1. WMo2 in Fmmm, -1% biaxial strain in the (100) plane: GGA-PBE volume 16 Å³ per atom
2. Mo5B2Si in I4/mcm: GGA-PBEsol volume 12 Å³ per atom [experimental value: volume = 12.47 Å³/atom (diffraction)]